When eitelite Na2MgC2O6 is calculated with AM05, the calculated electronic band gap is 4.51 eV.
We ran r2SCAN0 on GeO2 (space group No. 12) and found that its calculated electronic band gap is 5.89 eV. Measurements on GeO2 (rutile, P42/mnm) find a band gap of 4.6 eV (single crystal, spectroscopic ellipsometry).
When CsRbAu2I2F4 (space group No. 8) is calculated with HSEsol, the calculated electronic band gap is 1.69 eV.
We ran HSE06 on Ta3Li2 (space group No. 139) and found that its calculated electronic band gap is 0.00 eV.
When Mg3Y2Hf (space group No. 123) is calculated with rSCAN, the calculated electronic band gap is 0.00 eV.
We ran HSE06 on Pb2GeSSe2 (space group No. 44) and found that its calculated electronic band gap is 0.79 eV.
We ran LDA (VWN) on AgYTe2 (space group No. 160) and found that its calculated electronic band gap is 0.51 eV.
When Ag3Pd5Ni2 (space group No. 6) is calculated with PBEsol, the calculated electronic band gap is 0.00 eV.